HfZr<sub>3</sub>O (space group Pm-3m, No. 221) / r2SCAN+rVV10 / V/N: 18.5 Å^3/atom
Ni<sub>2</sub>RuW<sub>3</sub>O<sub>12</sub> (space group Cmm2, No. 35) / DFT-r2SCAN / V/N: 10.7 Å^3/atom
Ge3As2Te6 (space group R-3m) / vdW-DF3-opt2 / V/N: 27.2 Å^3/atom
Ba10Bi4O3 (space group I4/mmm) / r2SCAN+rVV10 / V/N: 33.8 Å^3/atom
Ag5AuAl4Si4O18 (space group I41/amd) / DFT-r2SCAN / V/N: 17.7 Å^3/atom
Na<sub>2</sub>SrTeI<sub>2</sub> (space group I4/mmm, No. 139) / r2SCAN+rVV10 / V/N: 34.7 Å^3/atom
HfGaSn (space group Cmcm, No. 63), no spin / DFT-r2SCAN / V/N: 20.2 Å^3/atom
Y<sub>7</sub>In<sub>3</sub>O<sub>2</sub> (space group I4/mmm, No. 139) / DFT-r2SCAN / V/N: 23.7 Å^3/atom
trigonal RbLi5Nb6O12 (space group P-3, trigonal) / DFT-r2SCAN / V/N: 11.3 Å^3/atom
Zr2WC3 (space group C2/m) / DFT-r2SCAN / V/N: 11.9 Å^3/atom
ScHf2N (space group P3m1) / DFT-r2SCAN / V/N: 17.0 Å^3/atom
Mg<sub>29</sub>Hf<sub>6</sub>BiN<sub>4</sub> (space group P3m1, No. 156), no spin / DFT-r2SCAN / V/N: 20.6 Å^3/atom
Ca2IrSi3 (space group P6/mmm) / DFT-r2SCAN / V/N: 20.6 Å^3/atom
Fe<sub>3</sub>Co<sub>4</sub>Zn (space group I4<sub>1</sub>/amd, No. 141) / DFT-r2SCAN / V/N: 11.4 Å^3/atom
Cu<sub>2</sub>ZnSnSeS<sub>3</sub> (space group P1, No. 1) / DFT-r2SCAN / V/N: 20.6 Å^3/atom
Ga<sub>2</sub>HfSe<sub>2</sub>S<sub>2</sub> (space group P-3m1, No. 164) / DFT-r2SCAN / V/N: 24.7 Å^3/atom
In<sub>2</sub>SeS<sub>2</sub> (space group P-3m1, No. 164) / r2SCAN+rVV10 / V/N: 25.5 Å^3/atom
Ti<sub>6</sub>Ta<sub>3</sub>Sn<sub>4</sub>C<sub>6</sub> (space group R-3m, No. 166) / DFT-r2SCAN / V/N: 14.1 Å^3/atom
FeNi<sub>12</sub>Ga<sub>2</sub>Sb (space group I4/mmm, No. 139) / DFT-r2SCAN / V/N: 11.4 Å^3/atom
RhAuSn<sub>4</sub> (space group P4/mmm, No. 123) / DFT-r2SCAN / V/N: 23.1 Å^3/atom
Ba<sub>2</sub>BiZnO<sub>6</sub> (space group Fm-3m, No. 225) / DFT-r2SCAN / V/N: 14.4 Å^3/atom
LuAlTe<sub>3</sub> (space group Pnnm, No. 58) / HSE06+D3 / V/N: 31.3 Å^3/atom
Cu13O7 (space group C2/m) / r2SCAN+U+rVV10 / V/N: 12.6 Å^3/atom
SnF<sub>2</sub> (space group I4mm, No. 107) / DFT-r2SCAN / V/N: 18.9 Å^3/atom [measured: SnF2 (P212121): volume = 18.11 Å³/atom (diffraction)]
WSi (space group P4/nmm, No. 129) / DFT-r2SCAN / V/N: 14.0 Å^3/atom
C49 ZrSi<sub>2</sub> / DFT-r2SCAN / V/N: 16.7 Å^3/atom [measured: volume = 16.79 Å³/atom (diffraction)]
BaIrO<sub>3</sub> (space group C2/c, No. 15) / DFT-r2SCAN / V/N: 13.7 Å^3/atom [measured: BaIrO3 (Pm-3m): volume = 13.79 Å³/atom (diffraction)]
Rb<sub>2</sub>KBiO<sub>3</sub> (space group P2<sub>1</sub>3, No. 198) / DFT-HSE06 / V/N: 24.9 Å^3/atom
Ba3TiCo11As36 (space group P-3) / DFT-r2SCAN / V/N: 17.6 Å^3/atom
Sc<sub>5</sub>Re<sub>2</sub>O<sub>12</sub> (space group C2/m, No. 12) / DFT-r2SCAN / V/N: 11.3 Å^3/atom
RuCu (space group R-3m, No. 166) / DFT-r2SCAN / V/N: 12.8 Å^3/atom
FeIrAl2 (space group I4/mmm) / DFT-r2SCAN / V/N: 13.1 Å^3/atom